Calculated properties

compound, space group, system, expt., theory, remark, result
WMoSe4, #187, -1.2% isotropic strain within the (0001) plane, -, GFN1-xTB (tight binding), doubtful: it relaxed to a cell whose proportions differ from the given one's by over 8%, "energy relative to the unstrained cell 3.134 meV/atom; mean in-plane stress, positive in tension -2.190 GPa"
germanium carbide (GeC), #51, -, -, GFN1-xTB (tight binding), -, calculated band gap 0.00 eV
lithium iron arsenide (LiFeAs), #129, -, -, DFT-PBE, -, formation energy -0.42 eV/atom
Mo3ReS8, #187, -, -, optB88-vdW, -, volume 18.3 Å³/atom
Zr3O, #182, -, Zr3O (R-3c): volume = 17.83 Å³/atom (diffraction), SevenNet-l3i5 (machine-learned potential), -, volume 18.2 Å³/atom
B4NPAs2, Pmm2, -, -, GFN1-xTB (tight binding), -, volume 14.4 Å³/atom
SnWO5, #6, -, -, GW (G₀W₀@PBE), -, calculated smallest direct gap 2.150 eV
Ba3SrZr2O8, #38, +3% uniaxial strain parallel to [001], -, HSE06@PBE, -, calculated band gap 5.16 eV
YGaN2, #156, same cell size and shape as InGaN2, -, rSCAN, -, hole mass (harmonic mean over directions) 1.536 m_e
Ca2TiSnO6, Amm2, -, -, DFT-PBEsol, -, calculated smallest direct gap 3.586 eV
TiVO4, #14, -0.8% uniaxial strain parallel to [100], -, DFT-PBE, -, "density of states within about 0.4 eV of the Fermi level 0.424 states/eV per atom; spin polarisation near the Fermi level 90.14 %; largest spin moment on one atom 0.941 μB; energy relative to the unstrained cell 0.472 meV/atom; uniaxial stress, positive in tension -1.584 GPa"
SbAlPAs, #25, -, -, DFT-PBEsol, -, density of states within about 0.2 eV of the Fermi level 0.247 states/eV per atom
Ta2Al3, #83, same cell size and shape as Ta2Ga3, -, DFT-r2SCAN, -, calculated band gap 0.00 eV
Hf3VSSe7, -, "isolated sheet, same cell size and shape as Hf3ZrSSe7", -, DFT-PBEsol, -, work function 5.63 eV
Sc3RuIr2P3, #38, +2% isotropic strain within the (010) plane, -, rVV10, -, density of states within about 0.2 eV of the Fermi level 0.511 states/eV per atom
In2NSb, #115, -, -, PBE+D3(BJ), -, lowest optical phonon at the zone centre (negative if imaginary) 49.50 cm⁻¹